Calculated properties

| Crystal | Symmetry | Functional | Result | experiment |
|---|---|---|---|---|
| cubic NbAs | Fm-3m, no. 225 | PET-OMAD-S (machine-learned potential) | volume 17.9 Å³ per atom | NbAs (I41md): volume = 17.39 Å³/atom (diffraction) |
| monoclinic ordered PtS<sub>0.75</sub>SeTe<sub>0.25</sub> | Cm, no. 8 | r2SCAN+D3(BJ) | mean distance from the Pt site to its 6 nearest neighbours 2.520 Å | - |